Computed values

[DFT (r2SCAN)] hexagonal titanium aluminum nitride Ti4AlN3 in P63/mmc: E_f = -1.67 eV per atom
[r2SCAN+D4] C9H11ClN2O in P-1, at 1.5 GPa: calculated VBM–CBM gap = 2.91 eV
[DFT (r2SCAN)] hexagonal Co3Pd intermetallic in P63/mmc, spins alternating (0001) planes (remark: doubtful): N(E) within ~0.2 eV of E_F = 1.784 states/eV per atom, energy relative to the ferromagnetically initialized state = 420.7 meV per Co atom
[HSE06+D3] monoclinic C6H4BrNO in P21/c, at 4 GPa: cell volume per atom = 10.0 Å3/atom [measured: C6H4BrNO (P21/c) at ambient pressure: volume = 12.52 Å³/atom (290 K, diffraction)]
[DFT (r2SCAN)] tetragonal MgZr2ScRu2 intermetallic in I4mm: unit cell dimension a = 4.636 Å, length of lattice vector c = 21.01 Å, mass per unit volume = 6.677 g/cm^3, average nearest-neighbor distance ⟨d_NN⟩ = 2.834 Å
[DFT (PBEsol)] monoclinic hafnium tungsten oxide HfWO5 in Cm: E_f = -2.70 eV per atom
[WC] Pt7Co in I4/mmm (remark: not the ground state): N(E) within ~0.4 eV of E_F = 1.438 states/eV per atom, largest local magnetic moment (spin contribution) = 2.048 μ_B
[DFT (PBEsol)] tetragonal strontium hafnium ruthenium oxide Sr4Hf3RuO12 in P4/mmm (remark: doubtful): E_f = -3.07 eV per atom
[SevenNet-l3i5+D3(BJ) (machine-learned potential)] orthorhombic GeSiO4 in Fdd2, +1.5% uniaxial strain along [001]: strain energy = 0.673 meV per atom, σ_uniaxial (tensile > 0) = 0.977 GPa
[r2SCAN+rVV10] perovskite-type LaRh3B: compression modulus = 184 GPa
[DFT (LDA)] cubic iron platinum oxide Fe3PtO in Pm-3m, spins parallel: total magnetic moment per atom = 1.55 μ_B/atom
[hybrid DFT (HSE06)] trigonal indium gallium tungsten oxide InGaWO6 in P-31c, -1.5% uniaxial strain along [0001], other dimensions held: calculated minimum direct energy gap = 4.307 eV, strain energy = 2.079 meV per atom, σ_uniaxial (tensile > 0) = -3.423 GPa
[PET-MAD-S 1.6 (machine-learned potential)] tetragonal Al5PSb4 in I-4: Hill-averaged shear modulus G_H = 31.33 GPa, VRH-averaged elastic modulus E = 79.14 GPa, elastic stiffness constant C11 = 90.20 GPa, elastic stiffness constant C12 = 34.85 GPa, elastic stiffness constant C13 = 41.84 GPa, elastic stiffness constant C33 = 83.94 GPa
[DFT (PBEsol)] tetragonal Cu4AgAl5 intermetallic in P4/mmm, +1.2% uniaxial strain along [110] (remark: doubtful: the cells may differ in a second way, such as a distortion that only some of them made, so their differences needn't come from the stated change): strain energy = 0.144 meV per atom, σ_uniaxial (tensile > 0) = 0.035 GPa
[DFT (PBEsol)] tetragonal dihafnium nitride in I41/amd, +1.6% uniaxial strain along [110]: cell volume per atom = 15.3 Å3/atom
[PBEsol+D3] orthorhombic gallium aluminum phosphide GaAl3P4 in Amm2: calculated VBM–CBM gap = 1.46 eV
[TPSS] CsBr3 in R-3m: calculated minimum direct energy gap = 2.784 eV
[DFT (PBEsol)] monoclinic scandium manganese gallium carbide Sc2Mn2Ga2C in C2/m: N(E) within ~0.2 eV of E_F = 0.604 states/eV per atom
[B1WC] rhombohedral butter of arsenic in R-3: calculated VBM–CBM gap = 5.09 eV
[DFT (r2SCAN)] hexagonal La2PdNiPb2 intermetallic in P-6m2: cell volume per atom = 25.1 Å3/atom
[HSE12] rhombohedral Co2NiPt2 intermetallic in R3m, on the lattice of Co2NiAl2: total magnetic moment per atom = 1.28 μ_B/atom
[HSE12s] trigonal TlGeSbBr6 in P312: electron effective mass m* = 0.43 m₀
[DFT (PBEsol)] tetragonal titanium tantalum silicide TiTaSi in I4/mmm: N(E) within ~0.2 eV of E_F = 0.530 states/eV per atom
[DSH] Na6H4ClF in C2/m: calculated VBM–CBM gap = 6.81 eV
[DFT (r2SCAN)] tetragonal Hf8Co intermetallic in I4/mmm: E_f = 0.13 eV per atom
[DFT (PBEsol)] orthorhombic silver manganese gallium selenide Ag2MnGaSe4 in Aem2: E_f = -0.27 eV per atom
[DFT (PBEsol)] trigonal CdTiTeO6 in P-31c: E_f = -1.82 eV per atom
[SevenNet-0 (machine-learned potential)] triclinic yttrium iron cobalt germanide Y2FeCoGe4 in P1: cell volume per atom = 18.1 Å3/atom
[hybrid DFT (HSE06)] orthorhombic copper tin telluride Cu2SnTe3 in Cmc21, -1% biaxial strain in the (001) plane (remark: doubtful): calculated VBM–CBM gap = 0.24 eV
[B1WC] Na4HF3 in Pm-3m: calculated VBM–CBM gap = 6.56 eV
[LDA+SOC] tetragonal vanadium manganese germanide VMn2Ge in P4/mmm, -2.4% biaxial strain in the (100) plane: calculated VBM–CBM gap = 0.00 eV
[PET-OMat-S (machine-learned potential)] CdCu4In in F-43m: lowest zone-centre optic mode frequency (negative when imaginary) = 75.80 cm^-1